CdTe (cadmium telluride), biaxially strained by +1.2% in the (001) plane
functional: PBEsol
directionally averaged hole effective mass (harmonic mean): 0.125 mₑ
VRH shear modulus G: 14.15 GPa
Young's modulus (Voigt–Reuss–Hill average): 37.98 GPa
E_strain: 1.178 meV atom⁻¹
average in-plane stress (tensile positive): 0.473 GPa
lab value: unstrained CdTe (F-43m): hole mass 0.72 mₑ (of the heavy hole), shear modulus 14.2 GPa, Young's modulus 37.3 GPa

Al5TaTiZr (P4/mmm, tetragonal)
functional: r2SCAN
enthalpy of formation: -0.40 eV atom⁻¹

AlB2-type MgB2 (P6/mmm)
functional: PBEsol
second-order elastic constant C13: 43.75 GPa
second-order elastic constant C33: 261.0 GPa
second-order elastic constant C44: 78.58 GPa
νH: 0.179
isotropic aggregate VP: 10.91 km/s
transverse wave speed cT in a polycrystalline solid: 6.824 km/s
lab value: Poisson's ratio 0.181 (ceramic, resonant ultrasound spectroscopy)

ordered MgS0.5Te0.5 (P-4m2, tetragonal)
functional: rev-vdW-DF2
cell volume per atom: 27.8 A^3/atom

tetragonal platinum(II) sulfide, biaxially strained by -3% in the (001) plane
functional: PBEsol
calculated E_gap: 0.33 eV
lab value: PtS (tetragonal, B17, P42/mmc): band gap 0.64 eV (polycrystal, thermal gap, p-type)

PdSiTi (F-43m, cubic)
functional: GW (G₀W₀@PBEsol)
calculated lowest direct bandgap: 2.006 eV

2H-tin disulfide (P-3m1, trigonal), biaxially strained by +1.5% in the (0001) plane
functional: MACE-MPA-0+D3(BJ) (machine-learned potential)
E_strain: 5.414 meV atom⁻¹
average in-plane stress (tensile positive): 2.514 GPa

AsB2N (P-4m2, tetragonal), under uniaxial strain of +3% in the [110] direction
functional: r2SCAN
mean transverse normal strain: -0.516 %

BaHI (P4/nmm)
functional: HSE06@PBE
calculated lowest direct bandgap: 3.432 eV

rock-salt YSe (Fm-3m)
functional: PBEsol
second-order elastic constant C44: 14.96 GPa
νH: 0.320
isotropic aggregate VP: 4.730 km/s
transverse wave speed cT in a polycrystalline solid: 2.434 km/s
Debye temperature from elastic wave velocities: 285.2 K

1T-lithium titanium disulfide, biaxially strained by +0.8% in the (11-20) plane
functional: PBEsol
average DOS within approximately ±0.2 eV of the Fermi level: 0.489 states/eV per atom
⟨vF⟩: 3.882 10⁵ m/s
directionally averaged bare plasma frequency: 3.862 eV
directionally averaged resistivity–mean free path product: 14.33 10⁻¹⁶ Ω m²
E_strain: 0.968 meV atom⁻¹
average in-plane stress (tensile positive): 1.227 GPa

ordered In0.25Al0.75P (I-42m, tetragonal)
functional: GFN1-xTB (tight binding)
cell volume per atom: 22.6 A^3/atom

half-Heusler LuPtSb (F-43m)
functional: LDA
cell volume per atom: 21.8 A^3/atom

O3SeSr4 (Pm-3m, cubic)
functional: HSE06@PBE
calculated E_gap: 4.08 eV

Ba3CdZn2 (P-3m1, trigonal)
functional: PBEsol
density: 5.457 g/cm^3
mean NN distance: 3.482 Å
a-axis lattice constant: 5.732 Å
lattice constant c: 7.008 Å
mean interatomic distance between cadmium and its 8 nearest neighbouring atoms: 3.525 Å
mean interatomic distance between zinc and its 8 nearest neighbouring atoms: 3.500 Å

NTiW (P3m1, trigonal)
functional: PBEsol
second-order elastic constant C13: 191.7 GPa
second-order elastic constant C33: 467.8 GPa
second-order elastic constant C44: 126.5 GPa
directionally averaged bare plasma frequency: 5.435 eV
intraband plasma energy for polarisation parallel to the basal plane: 5.293 eV
c-axis unscreened plasma energy: 5.710 eV

KSn (Cmcm, orthorhombic)
functional: PBEsol
density: 3.295 g/cm^3
mean NN distance: 3.258 Å
a-axis lattice constant: 5.441 Å
b: 12.96 Å
lattice constant c: 4.511 Å
mean bond length between the K site and its 15 nearest neighbours: 4.121 Å

ZnTe (zinc telluride)
functional: PBEsol
cell volume per atom: 27.9 A^3/atom
lab value: volume 28.22 Å³/atom (diffraction)

InBPSb (R3m), -1.5% biaxial strain in the (0001) plane
functional: PBEsol
compression modulus: 85 GPa

HgMgSe2 (R3m)
functional: PBEsol
VRH shear modulus G: 14.29 GPa
Young's modulus (Voigt–Reuss–Hill average): 39.06 GPa
second-order elastic constant C11: 75.43 GPa
second-order elastic constant C12: 41.20 GPa
second-order elastic constant C13: 33.88 GPa

ZnCdSe2 (Cm)
functional: PET-OMAD-S (machine-learned potential)
transverse wave speed cT in a polycrystalline solid: 1.888 km/s
Debye temperature from elastic wave velocities: 215.5 K

Ni2Pt3 (P-3m1, trigonal)
functional: vdW-DF2
calculated E_gap: 0.00 eV

CHfMoN (P3m1, trigonal)
functional: PET-OMAD-S (machine-learned potential)
cell volume per atom: 11.0 A^3/atom

Ni3Pb2S2 (R-3m)
functional: PBEsol
lowest zone-center optical phonon frequency (negative if imaginary): 57.34 cm⁻¹

zinc-blende beryllium sulfide (F-43m, cubic)
functional: GW (G₀W₀@PBE)
calculated lowest direct bandgap: 7.242 eV

C2SiZr (R3m, rhombohedral)
functional: PBEsol
lowest zone-center optical phonon frequency (negative if imaginary): 128.6 cm⁻¹

ordered Zr0.5Hf0.5O2 (I41/a, tetragonal)
functional: PBEsol
second-order elastic constant C33: 324.1 GPa
second-order elastic constant C44: 31.58 GPa
νH: 0.330
isotropic aggregate VP: 5.958 km/s
transverse wave speed cT in a polycrystalline solid: 3.001 km/s
Debye temperature from elastic wave velocities: 451.3 K

N2TaV (P-6m2, hexagonal)
functional: optB86b-vdW
cell volume per atom: 9.6 A^3/atom

ordered Zr0.75Ti0.25O2 (C222, orthorhombic)
functional: PET-OMAD-S (machine-learned potential)
VRH shear modulus G: 36.21 GPa
Young's modulus (Voigt–Reuss–Hill average): 101.8 GPa
highest Gamma-point phonon wavenumber of the calculated cell: 797.9 cm⁻¹
formation energy referenced to the I41/amd phases of TiO2 and ZrO2: 19.44 meV atom⁻¹
νH: 0.406
isotropic aggregate VP: 7.021 km/s

AlB2N3 (I-4m2)
functional: GW (G₀W₀@PBE)
calculated lowest direct bandgap: 5.109 eV

Cu2Ru (I4/mmm, tetragonal), lattice fixed to that of RuAl2
functional: PBEsol
mean NN distance: 2.589 Å
mean bond length between the Cu site and its 14 nearest neighbours: 2.784 Å

rutile germanium dioxide, P = 8 GPa
functional: PBEsol
a-axis lattice constant: 4.367 Å
lattice constant c: 2.871 Å
density: 6.348 g/cm^3
mean NN distance: 1.873 Å
shortest O–neighbor distance in the first coordination shell: 1.873 Å
distance from O to its farthest first-shell neighbor: 1.885 Å
lab value: GeO2 (P42/mnm) at ambient pressure: a = 4.396 Å (298 K, X-ray powder diffraction); GeO2 (α, tetragonal, P42/mnm) at ambient pressure: density 6.239 g/cm³ (293 K)